Calculated properties

| Formula | Symmetry | Case | Functional | Remark | Result | lab value |
|---|---|---|---|---|---|---|
| SnPt2Te6 | P-3m1 | - | r2SCAN+rVV10 | - | electronic density of states near the Fermi level (within about 0.2 eV) 0.425 states/eV per atom | - |
| Dy2IrNi | Fm-3m | +1.5% uniaxial strain along [001] | r²SCAN | doubtful | electronic density of states near the Fermi level (within about 0.2 eV) 3.466 states/eV per atom; average Fermi velocity 0.999 10⁵ m/s | - |
| HfSi2O6 | C222 | at 2 GPa | PET-OMAD-S (machine-learned potential) | - | average volume per atom 16.6 Å³ per atom | - |
| BaMg3Al2Nb2O12 | I4mm | - | SevenNet-l3i5 (machine-learned potential) | without LO-TO splitting | maximum zone-center phonon frequency (no LO-TO splitting) 914 cm-1 | - |
| InScAl4N6 | P3m1 | - | rVV10 | doubtful: it includes the strain energy of another functional's geometry | E_f -1.19 eV atom⁻¹ | - |
| RbBe2BO3F2 | R32 | on the lattice of CsBe2BO3F2 | HSE06@PBE | - | theoretical smallest direct gap 7.444 eV | unstrained RbBe2BO3F2 (R32): optical gap = 8.18 eV (UV absorption edge) |
| Au3Cu3Sn5In | P3m1 | - | LAK | - | electronic density of states near the Fermi level (within about 0.4 eV) 0.313 states/eV per atom | - |
| erbium disilicide (ErSi2) | P6/mmm | +1% uniaxial strain along [0001] | MACE-MPA-0 (machine-learned potential) | - | strain energy per atom 0.719 meV per atom; uniaxial stress σ (positive in tension) 1.224 GPa | - |